First-principles data

InCrNbO₇ [P3̄]
functional: r²SCAN
electronic dielectric permittivity εel (r2SCAN meta-GGA): 4.84

Ni [P4₁32]
functional: r²SCAN
E_form: 0.11 eV/atom

Mn9Pt2B8 [Immm]
functional: r²SCAN
V/N: 9.6 Å3/atom

YCdPSe [P3m1]
functional: r2SCAN+rVV10
net spin moment: 0.00 μ_B/atom

Hf12Co15Al32 [P4/mmm]
functional: r²SCAN
shear modulus: 102 GPa
E-modulus: 246 GPa

KMnO4 [Pnma]
functional: r2SCAN+U
V/N: 15.6 Å3/atom
measured: volume = 16.20 Å³/atom (diffraction)

Li3Sb(OH)6Cl2 [C2]
functional: r2SCAN+rVV10
net spin moment: 0.00 μ_B/atom

HgCd₂TeSe₂ [Cc], neutral V(Cd)
functional: r2SCAN+rVV10
change in net magnetic moment per vacancy: 0.00 μ_B

Hf₂Os₃Si [P6₃/mmc], element: Si
functional: r²SCAN
γ (most stable face and termination): 2.34 J m⁻²
Φ (lowest-energy face, lowest-energy termination): 4.09 eV
top-view Si coverage of the most stable facet: 33 %

Al₂Te₂Se [Cmc2₁]
functional: optB88-vdW
E_form: -0.61 eV/atom

K₃NaNi₄Si₄O₁₄(101̄1) surface [P312]
functional: r2SCAN+U
surface energy γ: 0.83 J m⁻²

ZnHfTe [P4/nmm]
functional: GGA-PBEsol
E_form: -0.35 eV/atom

Li₂Ca₂Sn₂Te₅ [P3̄m1]
functional: r²SCAN
electronic dielectric permittivity εel (r2SCAN meta-GGA): 9.30

Rb₂BaSiO₄(111) surface [C2/m]
functional: LDA
surface energy γ: 0.56 J m⁻²

SrBeBiH [P3m1]
functional: r²SCAN
E_form: -0.59 eV/atom

Zr₂₁Si₆C₆N₂₂(0001) surface [P3̄m1]
functional: r²SCAN
workfunction: 3.85 eV

GdBi₇In₈S₂₄ [Cm]
functional: HSEsol
density: 5.54 g/cm3
formation energy ΔEcp relative to the most competing phases: 31 meV atom⁻¹

Ra2CdO3 [Imm2]
functional: r2SCAN+rVV10
E_form: -2.15 eV/atom

AgPtF₆ [P1̄]
functional: r²SCAN
E_form: -1.47 eV/atom

CaLuYO₄ [Pnma]
functional: r²SCAN
V/N: 13.4 Å3/atom

Zr₅Mo₁₁TcSbO₄₈ [Cm]
functional: r2SCAN+rVV10
shear modulus: 20 GPa
E-modulus: 50 GPa

cubic antiperovskite Mg₃SbN(310) surface
functional: r²SCAN
surface energy γ: 1.09 J m⁻²

Mg₃Be₁₂Sc₂N₁₂ [P3̄1m]
functional: r²SCAN
density: 3.17 g/cm3
formation energy ΔEcp relative to the most competing phases: 57 meV atom⁻¹
cohesive energy per atom: 5.30 eV/atom

Ni₃MnO₄ [Pm3̄m]
functional: r2SCAN+U
shear modulus: 94 GPa
E-modulus: 243 GPa